Q: What does r2SCAN meta-GGA give for ordered In2Te0.5S0.5 (space group #38)?
A: The volume per atom is 28.2 Å³ per atom.

Task: estimate the DFT (PBEsol) result for K2BiSbS2Te2 (space group P21/m) (2 + 2 superlattice).
Answer: volume per atom 30.4 Å³ per atom

Q: What does DFT-LDA give for AgAuF4 (space group #59) ((2,2) superlattice)?
A: The volume per atom is 13.7 Å³ per atom.
In the lab, AgAuF4 (I4/mcm) shows a volume of 15.12 Å³/atom (diffraction).

Task: estimate the SevenNet-l3i5 (machine-learned potential) result for AgHgAlGaO4 (space group #187) ((2,2) superlattice).
Answer: volume per atom 12.5 Å³ per atom

Q: What does SevenNet-0 (machine-learned potential) give for CaAg2 (space group #191)?
A: The volume per atom is 24.1 Å³ per atom.
Experimentally, CaAg2 (Imma) has a volume of 23.05 Å³/atom (diffraction).

Task: estimate the DFT (PBEsol) result for Sr2Ag2AsBi (space group P3m1).
Answer: volume per atom 26.6 Å³ per atom

Task: estimate the HISS+SOC result for Ti4WRu3 (space group #123).
Answer: volume per atom 14.6 Å³ per atom

Q: What does SevenNet-l3i5 (machine-learned potential) give for FePtNiCu (space group I-4m2)?
A: The volume per atom is 12.6 Å³ per atom.

Task: estimate the MACE-MPA-0 (machine-learned potential) result for TiGeO4 (space group #4) ((4,4) superlattice).
Answer: volume per atom 18.8 Å³ per atom

Task: estimate the DFT (PBEsol) result for ScAlSb2 (space group #186).
Answer: volume per atom 27.4 Å³ per atom

Q: What does DFT-LDA give for CsNiCl3-type CsCdBr3?
A: The volume per atom is 31.8 Å³ per atom.
Experiment gives CsCdBr3 (P63mc) a volume of 34.87 Å³/atom (293 K, diffraction).

Q: What does HSE06 hybrid DFT give for ordered Cs0.5K0.5BaSb (space group #164) ((1,1) superlattice)?
A: The volume per atom is 40.9 Å³ per atom.

Q: What does r2SCAN meta-GGA give for NiCu3 (space group #139)?
A: The volume per atom is 11.2 Å³ per atom.

Q: What does DFT (PBEsol) give for ordered SrAl0.5In0.5Bi2 (space group #51) ((2,2) superlattice)?
A: The volume per atom is 29.2 Å³ per atom.

Task: estimate the HSE06 hybrid DFT result for L12 TiAl3 (space group Pm-3m).
Answer: volume per atom 15.5 Å³ per atom

Q: What does DFT (PBEsol) give for La2PdPtGe4 (space group #12) ((2,2) superlattice)?
A: The volume per atom is 20.6 Å³ per atom.

Q: What does SevenNet-l3i5 (machine-learned potential) give for Co2AlSi2 (space group #164)?
A: The volume per atom is 12.4 Å³ per atom.

Task: estimate the rSCAN result for CoN (space group F-43m).
Answer: volume per atom 9.4 Å³ per atom

Q: What does PET-OMat-S (machine-learned potential) give for CrCoCuIn (space group #129) ((1,1) superlattice)?
A: The volume per atom is 14.0 Å³ per atom.

Q: What does MACE-MPA-0 (machine-learned potential) give for BiNbO4 (space group #13)?
A: The volume per atom is 13.6 Å³ per atom.
Measurements on BiNbO4 (P-1) find a volume of 13.55 Å³/atom (diffraction).

Task: estimate the PET-MAD-S 1.6 (machine-learned potential) result for SrCuGe2 (space group #63).
Answer: volume per atom 20.6 Å³ per atom

Task: estimate the r2SCAN meta-GGA result for Nb2AgRuIr2Cu2 (space group #47) ((1,1) superlattice).
Answer: volume per atom 14.6 Å³ per atom

Task: estimate the MACE-MPA-0 (machine-learned potential) result for ordered Zr0.5Ti0.5NiPd (space group #35) ((2,2) superlattice).
Answer: volume per atom 15.3 Å³ per atom

Q: What does DFT (PBEsol) give for VNi3 (space group #59)?
A: The volume per atom is 10.8 Å³ per atom.
Experimentally, VNi3 (I4/mmm) has a volume of 11.14 Å³/atom (diffraction).

Q: What does SOGGA give for HfRhPdAg (space group Pmmm)?
A: The volume per atom is 15.5 Å³ per atom.

Task: estimate the BEEF-vdW result for CoPdNi2 (space group #166).
Answer: volume per atom 12.4 Å³ per atom

Task: estimate the DFT (PBEsol) result for LaYAl2O6 (space group #123) ((2,2) superlattice).
Answer: volume per atom 10.3 Å³ per atom

Task: estimate the r2SCAN meta-GGA result for ordered Hf0.25Ti0.25Zr0.5TaGe (space group #99) ((2,2) superlattice).
Answer: volume per atom 18.2 Å³ per atom

Task: estimate the r2SCAN meta-GGA result for Hf2GaC (space group R-3m).
Answer: volume per atom 16.1 Å³ per atom

Task: estimate the MACE-MPA-0 (machine-learned potential) result for ordered LaZr0.5Ti0.5Ge (space group #115).
Answer: volume per atom 24.3 Å³ per atom

Task: estimate the DFT (PBEsol) result for ScNbN2 (space group #160).
Answer: volume per atom 10.7 Å³ per atom

Task: estimate the PET-MAD-S 1.6 (machine-learned potential) result for ordered Zr0.5Ti0.5Ge2 (space group #38).
Answer: volume per atom 17.1 Å³ per atom